* CeHf3Si4 (Pm), -1% uniaxial strain along [100]: SevenNet-l3i5 (machine-learned potential) energy relative to the unstrained structure 1.050 meV atom⁻¹, uniaxial stress (+ tensile, − compressive) -1.828 GPa
* MgZn<sub>2</sub>O<sub>3</sub> (C2/m), -0.8% uniaxial strain along [100]: GGA-PBEsol (remark: doubtful) directionally averaged hole effective mass (harmonic mean) 1.236 m₀
* thortveitite-type indium disilicate: HSE06 hybrid DFT computed smallest direct gap 4.767 eV
* NbSnSe<sub>4</sub>, free-standing 2D crystal: GGA-PBEsol work function Φ 5.38 eV
* CoNi<sub>4</sub>Si<sub>10</sub> (C2/m), +3% uniaxial strain along [010]: DFT-LDA DOS within ~0.4 eV of E<sub>F</sub> 0.243 states/eV per atom
* TiNiSi4 (Amm2), at 2.5 GPa: r2SCAN meta-GGA distance from Ni to its farthest first-shell neighbor 2.698 Å, (V − V<sub>0</sub>)/V<sub>0</sub> -2.062 %
* La2GeI2 (R-3m): rev-vdW-DF2 modulus of rigidity (Hill average) 13.07 GPa, Hill Young's modulus E<sub>H</sub> 33.11 GPa, C<sub>11</sub> 57.89 GPa, C<sub>12</sub> 16.25 GPa, C<sub>13</sub> 11.81 GPa
* ordered InAs<sub>0.625</sub>Sb<sub>0.375</sub> (Pmm2), Pmm2 order with 38% unlike pairs: GGA-PBE configurational energy (Pm ordering taken as zero) -3.301 meV atom⁻¹
* PbCs2PBr (Cmmm): DFT-LDA V/N 38.1 Å³ per atom
* GeSSe (P3m1), -2.4% biaxial strain in the (0001) plane: WC computed band-gap energy 0.00 eV
* Sn2PbSi (P3m1): r2SCAN+rVV10 (remark: doubtful: it includes the strain energy of another functional's geometry) E<sub>f</sub> 0.22 eV per atom
* AlCl3 (aluminum chloride), atomically thin sheet, biaxial strain ε∥ = +2%: GGA-PBEsol ionisation energy 7.97 eV
* LaLuTa2O8 (C2), +2% biaxial strain in the (001) plane: GGA-PBE a-axis lattice constant 7.245 Å, lattice parameter b 11.44 Å, unit cell dimension c 5.146 Å, mass per unit volume 8.367 g/cm³, nearest-neighbor distance averaged over all atoms 1.981 Å, smallest first-neighbour distance of oxygen 1.875 Å
* ZrAu<sub>2</sub> (I4/mmm), on the lattice of TiAu2: GGA-PBEsol nearest-neighbor distance averaged over all atoms 2.783 Å, mean distance between the zirconium site and the 10 closest atoms 2.804 Å
* H<sub>2</sub>SeO<sub>4</sub> (P2<sub>1</sub>2<sub>1</sub>2<sub>1</sub>), +1% uniaxial strain along [010], other dimensions held: HSE06@PBE computed smallest direct gap 5.724 eV
* EuGe2-type calcium disilicide (P-3m1), -2.25% biaxial strain in the (11-20) plane: r2SCAN meta-GGA V/N 20.9 Å³ per atom [experimental value: unstrained CaSi2 (P-3m1): volume 22.25 Å³/atom (diffraction)]